Calculated properties

Within RPBE, fluorite-type nickel disilicide is found to have an elastic constant C44 of 66.37 GPa, a Poisson's ratio (Hill average) of 0.350, a longitudinal speed of sound in a polycrystal of 6.552 km/s, a transverse speed of sound in a polycrystal of 3.144 km/s and an elastic Debye temperature of 439.3 K.

CaCuOS (Pmmm) was studied in PBE+U, where its calculated band gap equals 0.00 eV.

ZrTi3O8 (P2/m) was studied in HSE, where its calculated smallest direct gap equals 3.667 eV.

Within GGA-PBE, LaCuOSe (lanthanum copper oxyselenide) (P4/nmm) (ε_biax = -2% in the (001) plane) is found to have a strain normal to the (001) plane of 2.267 %.

Within GGA-PBEsol, SnGeSi4N8 (Pm) (uniaxially strained by -1.5% along [001]) is found to have an energy relative to the unstrained cell of 1.803 meV/atom and a uniaxial stress, positive in tension of -3.044 GPa.

InGaAl2O6 (Cm) (-0.75% biaxial strain in the (010) plane) was studied in GGA-PBEsol, where its hole mass (harmonic mean over directions) equals 3.089 m_e, its energy relative to the unstrained cell equals 1.464 meV/atom and its mean in-plane stress, positive in tension equals -2.583 GPa.

Within PET-OMAD-S (machine-learned potential), a sheet of GeP (germanium monophosphide) (under an in-plane biaxial strain of +0.5%) is found to have an energy relative to the unstrained cell of 0.378 meV/atom and a mean in-plane stress, positive in tension of 0.375 N/m.

Within GGA-PBEsol, Co2PtSi6 (P-3m1) is found to have a formation energy of -0.57 eV per atom.

Rb2GeS3 (C2/m) was studied in GGA-PBE, where its calculated band gap equals 2.22 eV.

Within r²SCAN, In2Ga2SeTe3 (Pmm2) is found to have a density of states within about 0.2 eV of the Fermi level of 0.394 states/eV per atom.

Within PET-OMat-S (machine-learned potential), LaLi6Sc (R-3m) is found to have a formation energy of 0.21 eV per atom.

Within PET-MAD-S 1.6 (machine-learned potential), In4Al4P4Sb3As (R3m) (-1% biaxial strain in the (0001) plane) is found to have an energy relative to the unstrained cell of 2.210 meV/atom and a mean in-plane stress, positive in tension of -1.322 GPa.

Na2HgO2 (I4/mmm) (+2.4% shear deformation between [100] and [001]) was studied in GGA-PBE, where its mean distance to the nearest neighbour equals 2.150 Å, its shortest distance from Hg to its first shell of neighbours equals 2.011 Å and its longest distance from Hg to its first shell of neighbours equals 2.011 Å.

δ-AuSn (P63/mmc) (-1% uniaxial strain along [1-100]) was studied in GGA-PBEsol, where its volume equals 23.2 Å³ per atom. When unstrained AuSn (P63/mmc) is measured, the volume is 22.35 Å³/atom (diffraction).

Ba4PbHf5O15 (P4/mmm) was studied in MACE-MPA-0 (machine-learned potential), where its bulk modulus equals 163 GPa.

LiBiO2 (P4mm) was studied in PBE+D3(BJ), where its hole mass (harmonic mean over directions) equals 0.724 m_e.

MnNbSi2 (P21) (uniaxially strained by +1.6% along [010]) was studied in MACE-MPA-0 (machine-learned potential), where its energy relative to the unstrained cell equals 2.671 meV/atom and its uniaxial stress, positive in tension equals 3.686 GPa.

Within DFT-LDA, a sheet of InTe (on the lattice of InSe) is found to have an ionization potential of 4.86 eV.

Within PBE0@PBE, Si3CO8 (C2) (ε_biax = -1.5% in the (001) plane) is found to have a calculated smallest direct gap of 8.740 eV.

A sheet of CdSnO2 was studied in HSE06@PBE, where its calculated band gap equals 2.17 eV.

Within GGA-PBEsol, Hf2TiVO8 (Cm) (+3.6% biaxial strain in the (001) plane) is found to have a net magnetic moment of 0.08 μB per atom.

Within optB88-vdW, ScAlN2 (P3m1) is found to have a volume of 12.5 Å³ per atom.

rock-salt stannous telluride (Fm-3m) was studied in SCAN, where its bulk modulus equals 43 GPa. In experiments on it, the bulk modulus is 43.3 GPa (cubic, single crystal, 250 K, from single-crystal elastic constants).

SnGe3 (P3m1) was studied in GGA-PBE, where its formation energy equals 0.05 eV per atom.